How well do first-principles methods describe YB4 (P4/mbm)?

Lattice thermal conductivity at 300 K: calculated: r2SCAN meta-GGA 42 W/(m K) | lab: 29.16 W/(m K) (thermal conductivity, ceramic, 298 K, sintered, 22-30% porous, corrected to zero porosity, steady-state); 29.2 W/(m K) (thermal conductivity, 300 K); 29 W/(m K) (thermal conductivity, ceramic, 300 K)
Lattice constant c: calculated: B3LYP 4.038 Å; HSE06+D3 3.967 Å; HSE06 hybrid DFT 4 Å; r2SCAN meta-GGA 4.018 Å; BEEF-vdW 4.019 Å; r2SCAN+D4 4.004 Å; r2SCAN+D3 4.002 Å; HSEsol 3.986 Å; DFT (PBE) 4.021 Å; r2SCAN+rVV10 4.011 Å; SCAN 4.015 Å; PBE0 4.008 Å; DFT-LDA 3.96 Å; revPBE+D3 3.976 Å | lab: 4.017 Å; 4.01 Å (tetragonal D1e)
Volume: calculated: PET-MAD-S 1.6 (machine-learned potential) 10.18 Å³/atom; SCAN 10.07 Å³/atom; HSE06 hybrid DFT 10.04 Å³/atom; revPBE 10.3 Å³/atom; PBE0 10.04 Å³/atom; r2SCAN+D4 10.04 Å³/atom; DFT (PBEsol) 9.953 Å³/atom; MACE-MPA-0 (a learned potential that was trained on PBE), at its own relaxed structure and not DFT's 10.21 Å³/atom; SevenNet-l3i5 (machine-learned potential) 10.19 Å³/atom; DFT (PBE) 10.14 Å³/atom; revPBE+D3 9.83 Å³/atom; r2SCAN+rVV10 10.09 Å³/atom; r2SCAN meta-GGA 10.13 Å³/atom; DFT-LDA 9.751 Å³/atom | lab: 10.16 Å³/atom (diffraction)
Melting point: calculated: PET-MAD, by thermodynamic integration, by a universal potential 2741 K | lab: 3073 K
Young's modulus: calculated: DFT (PBE) 333 GPa; r2SCAN meta-GGA 352 GPa; r2SCAN+rVV10 355 GPa | lab: 350 GPa
Bulk modulus: calculated: DFT (PBE) 178 GPa; r2SCAN meta-GGA 184 GPa; r2SCAN+rVV10 185 GPa | lab: 185 GPa (powder, high-pressure X-ray diffraction)